At the DFT-LDA level, a sheet of WMoSe4 (Pmmn) (2 layers) shows a calculated electronic band gap of 1.2 eV. As measured, Mo0.5W0.5Se2 (monolayer, P63/mmc) has an optical gap of 1.63 eV (monolayer, 12 K, photoluminescence).